Simulation summary

Crystal	Space group	Case	Functional	Remark	Result	expt.
rock-salt KBr	-	+3% strain along the [111] axis, no transverse cell relaxation	DD-RSH-CAM	-	computed min. direct gap 7.562 eV	unstrained KBr (Fm-3m): band gap 7.4 eV
SnSrLi2Se4	I-42m	-	HSE06	-	computed min. direct gap 2.647 eV	-
SeO2Cl2	Fdd2	at p = 4 GPa	DD-RSH-CAM	-	computed min. direct gap 5.443 eV	-
SiCl4	I-43m	-	HSE06+D3	-	computed min. direct gap 7.674 eV; median photon energy of the optical transitions 12.12 eV	-
MgPbS2	Pmmn	using the BaMgS2 cell parameters	r2SCAN	-	computed min. direct gap 2.202 eV	-
LiO2Br	P42/ncm	+2.4% biaxial strain in the (001) plane, other dimensions held	DD-RSH-CAM	-	computed min. direct gap 5.298 eV	-
C8H4Cr2O8P2	Cmce	-	HSE06	-	computed min. direct gap 3.143 eV	-
ordered Cd0.5Zn0.5Te	P-4m2	ε_[110] = +1%, uniaxial	PBEsol	-	computed min. direct gap 0.801 eV	-
CdCuAgSiTe4	I-4	(001) in-plane biaxial strain of +1.6%, no out-of-plane cell relaxation	HSEsol	-	computed min. direct gap 0.962 eV	-
BiAlZn2O6	R3	-	DSH	-	computed min. direct gap 2.781 eV; median photon energy of the optical transitions 9.226 eV	-
NbAlSr2O6	P4/mmm	ε_[001] = -2%, uniaxial	LDA	-	computed min. direct gap 1.107 eV	-
In4CdSe7	C2/c	using the CdGa4Se7 cell parameters	PBEsol+D3(BJ)	-	computed min. direct gap 0.433 eV	-
4H-SnS2	-	-	B3PW91	-	computed min. direct gap 2.747 eV	SnS2 (P-3m1): smallest direct gap 2.88 eV (optical measurement)
Sn3Ge2Si7	P3m1	(11-20) in-plane biaxial strain of +2%, no out-of-plane cell relaxation	r2SCAN	doubtful: the gap is so narrow that the bands may be crossed or inverted	computed min. direct gap 0.134 eV	-
InBi2S4Cl	C2/m	-	HSE06	-	computed min. direct gap 2.531 eV	-
ordered In0.6Al0.4P0.2Sb0.8	C2	(001) in-plane biaxial strain of +3%, no out-of-plane cell relaxation	HSE06	-	computed min. direct gap 0.632 eV; harmonic mean of the directional hole effective masses 0.103 m0; average in-plane stress (tensile positive) 3.303 GPa	-